| Formula | Symmetry | System | Method | Remark | Result | expt. |
|---|---|---|---|---|---|---|
| CuPt6Sb | #123 | P4/mmm configuration, 67% heteroatomic pairs | r2SCAN+SOC | doubtful | density of states within about 0.4 eV of the Fermi level 0.696 states/eV per atom; energy relative to the Fm-3m order -7.564 meV/atom | - |
| NbHfS4 | #164 | under uniaxial strain of +2.4% in the [1-100] direction | LDA | - | density of states within about 0.4 eV of the Fermi level 0.380 states/eV per atom | - |
| As8Te3 | R-3m | -4.5% biaxial strain in the (0001) plane | BEEF-vdW | - | density of states within about 0.4 eV of the Fermi level 0.289 states/eV per atom | - |
| Ni3GeSi2 | #25 | +2.25% shear, axes [001] and [100] | LDA | - | density of states within about 0.4 eV of the Fermi level 0.302 states/eV per atom; energy relative to the unstrained cell 2.092 meV/atom; shear stress 2.558 GPa | - |
| PtZr2HfTe8 | #10 | - | SCAN+rVV10 | - | density of states within about 0.4 eV of the Fermi level 0.262 states/eV per atom | - |
| pyrochlore Lu2V2O7 | Fd-3m | spins ferromagnetic | vdW-DF | - | density of states within about 0.4 eV of the Fermi level 0.447 states/eV per atom; spin polarisation near the Fermi level 99.16 %; largest spin moment on one atom 1.005 μB | Lu2V2O7 (Fd-3m): ordered moment 0.97 μB (powder, for V, 5 K, SQUID saturation moment per V) |
| TiN | P-6m2 | - | HSE06 | - | density of states within about 0.4 eV of the Fermi level 0.127 states/eV per atom; spin polarisation near the Fermi level 1.65 %; largest spin moment on one atom 0.778 μB | - |
| MoReVNbB4 | #38 | +0.5% isotropic strain within the (100) plane | PBEsol | - | density of states within about 0.4 eV of the Fermi level 0.439 states/eV per atom; energy relative to the unstrained cell 0.954 meV/atom; mean in-plane stress, positive in tension 3.036 GPa | - |
| Hf4Ta4MnRu7 | P-43m | - | OFR2 | - | density of states within about 0.4 eV of the Fermi level 0.786 states/eV per atom | - |
| Os2PO5 | #141 | - | TASK | - | density of states within about 0.4 eV of the Fermi level 0.088 states/eV per atom | - |
| ordered HfFeIrIn0.5Ga0.5 | #115 | lattice fixed to that of Hf2Fe2Ir2AlGa | r²SCAN | - | density of states within about 0.4 eV of the Fermi level 0.281 states/eV per atom | - |
| Pb3Nb2HfO9 | P-3m1 | - | r²SCAN | - | density of states within about 0.4 eV of the Fermi level 0.341 states/eV per atom | - |
| AlGa4Ir | #140 | - | LDA | doubtful: the result may owe much to the strain of another method's geometry | density of states within about 0.4 eV of the Fermi level 0.355 states/eV per atom | - |
| V2MgO4 | #63 | NM calculation | HSE06 | - | density of states within about 0.4 eV of the Fermi level 0.290 states/eV per atom | - |
| ordered CdHf0.5Zr0.5N2 | #74 | Imma configuration, 62% heteroatomic pairs | TASK | - | density of states within about 0.4 eV of the Fermi level 0.061 states/eV per atom | - |
| Pt2S2SeTe | P21/m | - | rev-vdW-DF2 | - | density of states within about 0.4 eV of the Fermi level 0.284 states/eV per atom | - |
| Ga2NP | Cm | - | PBEsol | - | density of states within about 0.4 eV of the Fermi level 0.031 states/eV per atom | - |
| UWB4 | Cmmm | +3% biaxial strain in the (001) plane | BLYP | - | density of states within about 0.4 eV of the Fermi level 0.907 states/eV per atom; spin polarisation near the Fermi level 17.12 % | - |
| Sc4AsTeSe3 | #1 | Cm-ordered | HISS | - | density of states within about 0.4 eV of the Fermi level 0.271 states/eV per atom | - |
| Ga6PtNi3La | #38 | - | r2SCAN-L | - | density of states within about 0.4 eV of the Fermi level 0.408 states/eV per atom | - |
| Al4Hf5 | #193 | - | vdW-DF3-opt2 | - | density of states within about 0.4 eV of the Fermi level 0.812 states/eV per atom | - |
| ordered Sn0.5Ge0.5 | #51 | - | PBEsol | - | density of states within about 0.4 eV of the Fermi level 0.127 states/eV per atom; shear modulus (Hill average) 27.84 GPa; Young's modulus (Hill average) 70.93 GPa; Poisson's ratio (Hill average) 0.274; Vickers hardness (empirical estimate) 4.204 GPa; longitudinal speed of sound in a polycrystal 4.006 km/s | - |
| CrZr2Hf2N5 | #71 | ferromagnetic order | HSE06 | - | density of states within about 0.4 eV of the Fermi level 0.224 states/eV per atom; spin polarisation near the Fermi level -4.54 %; largest spin moment on one atom 2.926 μB | - |
| CdPt2W | #123 | - | HISS | - | density of states within about 0.4 eV of the Fermi level 0.368 states/eV per atom | - |
| Ni4VTa | #59 | - | vdW-DF-cx | - | density of states within about 0.4 eV of the Fermi level 0.647 states/eV per atom | - |
| Cu9Au2PtNi3 | #8 | - | PBEsol | - | density of states within about 0.4 eV of the Fermi level 0.709 states/eV per atom; spin polarisation near the Fermi level -17.93 %; largest spin moment on one atom 0.259 μB | - |
| Sc3TiN2 | P63/mmc | at 6 GPa | HSE06 | - | density of states within about 0.4 eV of the Fermi level 0.317 states/eV per atom | - |
| V2SnPt2Te10 | Cm | - | r2SCAN+D3(BJ) | - | density of states within about 0.4 eV of the Fermi level 0.430 states/eV per atom; spin polarisation near the Fermi level 28.45 %; largest spin moment on one atom 2.029 μB | - |
| GaPt2S3 | #8 | - | PBEsol | - | density of states within about 0.4 eV of the Fermi level 0.323 states/eV per atom | - |
| InBiSb2Te6 | #5 | Imm2 configuration, 67% heteroatomic pairs | PBEsol | - | density of states within about 0.4 eV of the Fermi level 0.452 states/eV per atom | - |
| Ni9Rh2Cr | #123 | - | PBEsol | - | density of states within about 0.4 eV of the Fermi level 1.705 states/eV per atom; spin polarisation near the Fermi level 4.61 %; shear modulus (Hill average) 106.5 GPa; Young's modulus (Hill average) 277.9 GPa; elastic constant C11 324.2 GPa; elastic constant C12 197.1 GPa | - |
| Co3U | #166 | +1.5% isotropic strain within the (0001) plane | r²SCAN | - | density of states within about 0.4 eV of the Fermi level 1.489 states/eV per atom; energy relative to the unstrained cell 7.736 meV/atom; mean in-plane stress, positive in tension 6.223 GPa | - |